compound	symmetry	case	functional	result	experiment
ordered BeTe₀.₇₅Se₀.₂₅	No. 215	-	PET-OMAD-S+D3(BJ) (machine-learned potential)	mean κ_lat (T = 300 K) 57.15 W/mK; mean phonon thermal conductivity κph at 300 K, excluding phonon-isotope scattering 82.53 W/mK	-
3C-SiC	-	+1% strain applied along the [110] axis	PET-MAD-S 1.6 (machine-learned potential)	mean κ_lat (T = 300 K) 456.0 W/mK; mean phonon thermal conductivity κph at 300 K, excluding phonon-isotope scattering 518.0 W/mK	unstrained SiC (3C, F-43m): thermal conductivity 5 W/(cm K) (298 K)
cubic BaF2	Fm-3m	at 8 GPa	PET-OMAD-S+D3(BJ) (machine-learned potential)	mean κ_lat (T = 300 K) 19.12 W/mK; mean phonon thermal conductivity κph at 300 K, excluding phonon-isotope scattering 19.28 W/mK	BaF2 (fluorite, Fm-3m) at ambient pressure: thermal conductivity 0.12 W/(cm K) (single crystal, 273 K)
rock-salt SrS	Fm-3m	-	DFT-PBEsol	mean κ_lat (T = 300 K) 12.66 W/mK; mean phonon thermal conductivity κph at 300 K, excluding phonon-isotope scattering 12.77 W/mK	-
Mg₂SiO₄	No. 227	-0.8% equibiaxial strain in (001)	PET-MAD-S 1.6 (machine-learned potential)	mean κ_lat (T = 300 K) 33.26 W/mK; lattice thermal conductivity perpendicular to the c axis at 300 K 33.77 W/mK; phonon thermal conductivity along the c-axis at 300 K 32.24 W/mK; mean phonon thermal conductivity κph at 300 K, excluding phonon-isotope scattering 34.28 W/mK	unstrained Mg2SiO4 (forsterite, Pnma): thermal conductivity 5.06 W/(m K) (293 K), thermal conductivity 3.35 W/(m K) (298 K, substrate ceramic), thermal conductivity 3.3 W/(m K) (ceramic)
alpha-GaN	-	-	PET-MAD-S 1.6 (machine-learned potential)	mean κ_lat (T = 300 K) 205.9 W/mK; lattice thermal conductivity perpendicular to the c axis at 300 K 207.3 W/mK; phonon thermal conductivity along the c-axis at 300 K 203.0 W/mK; mean phonon thermal conductivity κph at 300 K, excluding phonon-isotope scattering 280.6 W/mK	thermal conductivity 210 W/(m K) (300 K), thermal conductivity 2 W/(cm K) (single crystal, 1e+18 carriers per cm³, in the basal plane, 298 K, n-type, laser flash), thermal conductivity 2 W/(cm K) (single crystal, 1e+18 carriers per cm³, along c, 298 K, n-type, laser flash)
defect chalcopyrite HgAl₂S₄	-	-	PET-MAD-S 1.6 (machine-learned potential)	mean κ_lat (T = 300 K) 2.685 W/mK; lattice thermal conductivity perpendicular to the c axis at 300 K 2.643 W/mK; phonon thermal conductivity along the c-axis at 300 K 2.768 W/mK; mean phonon thermal conductivity κph at 300 K, excluding phonon-isotope scattering 2.699 W/mK	-
WZ AlAs	-	-	PET-OMAD-S (machine-learned potential)	mean κ_lat (T = 300 K) 57.15 W/mK; lattice thermal conductivity perpendicular to the c axis at 300 K 56.70 W/mK; phonon thermal conductivity along the c-axis at 300 K 58.04 W/mK; mean phonon thermal conductivity κph at 300 K, excluding phonon-isotope scattering 57.15 W/mK	AlAs (F-43m): thermal conductivity 0.91 W/(cm K), thermal conductivity 0.8 W/(cm K) (300 K); AlAs (zincblende, F-43m): thermal conductivity 0.8 W/(cm K)
Ruddlesden-Popper Ba2SnO4	I4/mmm	-	PET-OMat-S (machine-learned potential)	mean κ_lat (T = 300 K) 3.940 W/mK; lattice thermal conductivity perpendicular to the c axis at 300 K 4.565 W/mK; phonon thermal conductivity along the c-axis at 300 K 2.690 W/mK; mean phonon thermal conductivity κph at 300 K, excluding phonon-isotope scattering 3.954 W/mK	-
zinc-blende BP	F-43m	-	DFT-PBEsol	mean κ_lat (T = 300 K) 505.3 W/mK; mean phonon thermal conductivity κph at 300 K, excluding phonon-isotope scattering 565.4 W/mK	thermal conductivity 350 W/(m K) (300 K)
half-Heusler YNiSb	-	-	PET-MAD-S 1.6 (machine-learned potential)	mean κ_lat (T = 300 K) 6.833 W/mK; mean phonon thermal conductivity κph at 300 K, excluding phonon-isotope scattering 6.981 W/mK	thermal conductivity 2.3 W/(m K) (300 K, lattice part)
ordered Ga₀.₅Al₀.₅N	No. 156	-	PET-OMat-S (machine-learned potential)	mean κ_lat (T = 300 K) 123.1 W/mK; lattice thermal conductivity perpendicular to the c axis at 300 K 149.0 W/mK; phonon thermal conductivity along the c-axis at 300 K 71.41 W/mK; mean phonon thermal conductivity κph at 300 K, excluding phonon-isotope scattering 131.6 W/mK	-
layered LiCoO₂	-	-	PET-OMAD-S+D3(BJ) (machine-learned potential)	mean κ_lat (T = 300 K) 34.01 W/mK; lattice thermal conductivity perpendicular to the c axis at 300 K 46.77 W/mK; phonon thermal conductivity along the c-axis at 300 K 8.485 W/mK; mean phonon thermal conductivity κph at 300 K, excluding phonon-isotope scattering 35.02 W/mK	thermal conductivity 4 W/(m K) (polycrystal, 280 K, steady-state)
GeSi7	P-4m2	-	PET-OMat-S (machine-learned potential)	mean κ_lat (T = 300 K) 61.18 W/mK; lattice thermal conductivity perpendicular to the c axis at 300 K 70.76 W/mK; phonon thermal conductivity along the c-axis at 300 K 42.02 W/mK; mean phonon thermal conductivity κph at 300 K, excluding phonon-isotope scattering 67.30 W/mK	-
wurtzite ZnS	P63mc	-	PET-OMat-S (machine-learned potential)	mean κ_lat (T = 300 K) 32.48 W/mK; lattice thermal conductivity perpendicular to the c axis at 300 K 32.55 W/mK; phonon thermal conductivity along the c-axis at 300 K 32.36 W/mK; mean phonon thermal conductivity κph at 300 K, excluding phonon-isotope scattering 35.84 W/mK	ZnS (F-43m): thermal conductivity 27 W/(m K) (m-ZnS grade); ZnS (phase not stated): thermal conductivity 0.27 W/(cm K) (300 K, pulse method); ZnS (wurtzite, P63mc): thermal conductivity 27 W/(m K) (in the basal plane)
GaAlP2	P3m1	at 8 GPa	PET-OMAD-S+D3(BJ) (machine-learned potential)	mean κ_lat (T = 300 K) 35.90 W/mK; lattice thermal conductivity perpendicular to the c axis at 300 K 37.95 W/mK; phonon thermal conductivity along the c-axis at 300 K 31.78 W/mK; mean phonon thermal conductivity κph at 300 K, excluding phonon-isotope scattering 36.73 W/mK	-